First-principles data

Crystal; Symmetry; Theory; Remark; E_f [eV atom⁻¹]; measured
In5P2AsSb2; I-4m2; GAM; -; -0.03; -
MgY3C; Pm-3m; PBEsol; -; -0.23; -
MnCoO3; R3, #146; SOGGA; -; -1.40; -
hexagonal Pt2Si; -; AM05; -; -0.69; Pt2Si (I4/mmm): formation enthalpy = -190 kJ/mol, or -0.64 eV/atom (298.15 K, calorimetry)
ThAg2Br6; P-31m, #162; BEEF-vdW; -; -1.34; -
AuTe2S; Cm, #8; HSE06; -; 0.07; -
SrCaTe6; P-4; AM05; -; -0.78; -
SnSc2Te4; Cmmm, #65; PET-OMat-S (machine-learned potential); -; -0.85; -
BiCu2LaO2Te2; P4mm, #99; LDA; -; -1.37; -
HfZr2O6; P-31m; r2SCAN; -; -3.60; -
VWN; C2/m, #12; HSE06; doubtful: it includes the strain energy of another functional's geometry; -0.49; -
KTlSn2Br6; R3; AM05; doubtful: it includes the strain energy of another functional's geometry; -1.02; -
Ta2Ca3O8; R-3m, #166; HSE06; doubtful: it includes the strain energy of another functional's geometry; -3.01; -
Nb6C2ON3; Cm; r2SCAN; -; -1.19; -
AuK3C4N4; R3c, #161; AM05; -; -0.15; -
ordered Sc0.625Al0.375N; R-3m, #166; PET-MAD-S 1.6 (machine-learned potential); -; -1.89; -
VCa3O4; P2/c, #13; r2SCAN; -; -2.94; -
Ga2S5; C2/m, #12; rVV10; -; -0.47; -
CuK4RbO2Te; P4/mmm, #123; r2SCAN; -; -1.22; -
Nb2HfN; P4/nmm, #129; PET-MAD-S 1.6 (machine-learned potential); -; -0.93; -
HfIn2MgO6; R3, #146; HSE06; -; -2.41; -
LiZrIrNi; F-43m; HSE06; -; -0.48; -
GaPt6Mg; P4/mmm, #123; r2SCAN; -; -0.54; -
Ca2IrSi; Amm2; RPA@r2SCAN; -; -0.50; -
AlAgSiS4; I-4, #82; PBEsol; -; -0.73; -
CdInGaSe2Te2; C2; OFR2; -; -0.53; -
V2WC3; Cm, #8; PET-MAD-S 1.6 (machine-learned potential); -; -0.34; -
Sn2CdZnLa3; Imm2, #44; MACE-MPA-0 (machine-learned potential); -; -0.61; -
In2YSi2; I4/mmm; HSE06; doubtful: it includes the strain energy of another functional's geometry; -0.06; -
Ag2Pt3; P-3m1, #164; MS0; -; 0.02; -
Mo2TiSiC4; P3m1, #156; HSE06; -; 0.18; -
Mg2BeP2; P3m1; PBEsol; -; -0.49; -